Computed values

According to r2SCAN, LiNiGa in P3̄m1 has an enthalpy of formation of -0.34 eV atom⁻¹.

At the r²SCAN+U level, molybdenum dioxide in Fm3̄m shows an enthalpy of formation of -2.08 eV atom⁻¹. As measured, MoO2 (P21/c) has a formation enthalpy of -588.9 kJ/mol (298 K).

At the PBEsol level, Cu2ZnAl in P-3m1 shows an enthalpy of formation of -0.14 eV atom⁻¹.

At the r²SCAN+rVV10 level, bismuth trioxide in P4̄2₁c shows an enthalpy of formation of -1.33 eV atom⁻¹. In the lab, Bi2O3 (monoclinic, P21/c) shows a formation enthalpy of -574 kJ/mol (298 K).

According to r2SCAN, RaThInP3 in Cmcm has an enthalpy of formation of -1.12 eV atom⁻¹.

According to r2SCAN, Ca₃MgPd₂Ag in Cmcm has an enthalpy of formation of -0.54 eV atom⁻¹.

At the HSE06 level, Zn₄SiO₆ in I4̄ shows an enthalpy of formation of -1.84 eV atom⁻¹.

At the r²SCAN+rVV10 level, Rb₈Ge₄Sb₄O₃S₁₃I₄ in P1 shows an enthalpy of formation of -1.05 eV atom⁻¹.

At the r²SCAN+rVV10 level, antimony(III) sulfide in R3̄m shows an enthalpy of formation of -0.24 eV atom⁻¹. Experiment gives Sb2S3 (amorphous, orange) a formation enthalpy of -36 kcal/mol (298 K).

At the r2SCAN level, TaWCN in Pmm2 shows an enthalpy of formation of -0.72 eV atom⁻¹.

According to vdW-DF-cx, Re₂AlSi₂ in I4/mmm has an enthalpy of formation of -0.39 eV atom⁻¹.

At the HSE06 level, rutile-type zirconium oxide shows an enthalpy of formation of -3.55 eV atom⁻¹. Experimentally, ZrO2 (α, monoclinic, P21/c) has a formation enthalpy of -263.04 kcal/mol, or -3.8022 eV/atom (single crystal, 298.15 K).

At the r2SCAN level, Co₅Pt₄ in I4/mmm shows an enthalpy of formation of -0.11 eV atom⁻¹.

According to r2SCAN, CaNb₂CN₂ in P6₃/mmc has an enthalpy of formation of -1.03 eV atom⁻¹.

At the r2SCAN level, W₂Re₂CN in P6̄m2 shows an enthalpy of formation of -0.18 eV atom⁻¹.

At the PBEsol level, GaCr₁₂N₆ in R3̄ shows an enthalpy of formation of -0.45 eV atom⁻¹.

At the r2SCAN level, Sc₂Se in P3̄m1 shows an enthalpy of formation of -1.16 eV atom⁻¹.

At the r²SCAN+D4 level, GaGeSe in R-3m shows an enthalpy of formation of -0.45 eV atom⁻¹.

According to r2SCAN, Th₃PoO₈ in Cm has an enthalpy of formation of -3.40 eV atom⁻¹.

At the r²SCANh level, ordered BaZr₀.₁₂₅Ti₀.₈₇₅O₃ in I4mm shows an enthalpy of formation of -3.45 eV atom⁻¹.

At the r²SCAN+rVV10 level, In3TaSe4 in I-43m shows an enthalpy of formation of -0.53 eV atom⁻¹.

At the r2SCAN level, Li2O2 in P-62m shows an enthalpy of formation of -1.52 eV atom⁻¹. Experimentally, Li2O2 (P63/mmc) has a formation enthalpy of -151.7 kcal/mol (298 K).

According to rev-vdW-DF2, tetradymite-type Bi₂Te₂Se in R3̄m has an enthalpy of formation of -0.29 eV atom⁻¹. Experiment gives it a formation enthalpy of -102 kJ/mol (at 298 K, by electromotive force measurements).

At the r²SCAN+rVV10 level, CsNdS₂ in P6₃/mmc shows an enthalpy of formation of -2.14 eV atom⁻¹.

According to r2SCAN, Nb₆SnBi in Pm3̄ has an enthalpy of formation of -0.14 eV atom⁻¹.

At the r2SCAN level, DyTaN₂ in Pnma shows an enthalpy of formation of -1.67 eV atom⁻¹.

At the r²SCAN+U level, CsCuO₂ in R3̄ shows an enthalpy of formation of -0.93 eV atom⁻¹.

According to r2SCAN, AcCd₂Al₂ in I4/mmm has an enthalpy of formation of -0.38 eV atom⁻¹.

At the r²SCAN+D4 level, selenium oxydifluoride in Pca2₁ shows an enthalpy of formation of -1.47 eV atom⁻¹.

At the r2SCAN level, W₂ReB₆ in Cmcm shows an enthalpy of formation of -0.39 eV atom⁻¹.

At the PBEsol level, Pd₄H₃ in Cmmm shows an enthalpy of formation of -0.15 eV atom⁻¹.

According to r2SCAN, Ag₂MgSnTe₄ in I4̄ has an enthalpy of formation of -0.39 eV atom⁻¹.